With r2SCAN, we obtain for Ni4Pd5 (space group No. 71) (no spin) an average volume per atom of 13 Å³ per atom.
Calculations on Br3IMgRb2 (space group No. 71) (at 6 GPa) with rSCAN yield a calculated VBM–CBM gap of 4.3 eV.
With vdW-DF, we obtain for Ag5Pd4 (space group No. 12) a ΔHf of -0.1 eV per atom.
With LDA, we obtain for fcc Ti an average volume per atom of 16 Å³ per atom. In experiments on Ti (P63/mmc), the volume is 17.66 Å³/atom (diffraction).
With PET-MAD-S 1.6+D3(BJ) (machine-learned potential), we obtain for C18H14O2S2 (space group No. 2) (at 4 GPa) a lowest ω_opt(Γ) (< 0 if imaginary) of 64.91 cm^-1.
With r2SCAN, we obtain for BaCd2K2S4 (space group No. 12) an average volume per atom of 30 Å³ per atom.
With evGW@r2SCAN, we obtain for LiS2Sb (space group No. 62) (at 3 GPa) a calculated VBM–CBM gap of 2.9 eV.
With HSE06, we obtain for Li4CoN2 (space group Immm) a B0 of 52 GPa.
Calculations on C6H18Cr2N12 (space group R-3) (-0.8% uniaxial strain along [1-100]) with rVV10 (remark: doubtful) yield a me* of 5.10 m_0.
Calculations on Cl4Ge2H2 (space group No. 14) with HSE06+D3(BJ) yield an average volume per atom of 23 Å³ per atom.
With PBEsol, we obtain for CuNbO3 (space group No. 12) (+4.5% uniaxial strain along [100]) an average volume per atom of 14 Å³ per atom. In experiments on unstrained CuNbO3 (C2/m), the volume is 13.54 Å³/atom (diffraction).
Calculations on Ti3SiB (space group Cmcm) (on the lattice of Ti3SiC) with PBEsol yield a θD^el of 656.7 K.